{"formula": "BaNd2CoO5", "sg": "Immm", "xc": "HSE06", "volume [Å3/atom]": 14.9, "measured": "volume = 14.87 Å³/atom (diffraction)"}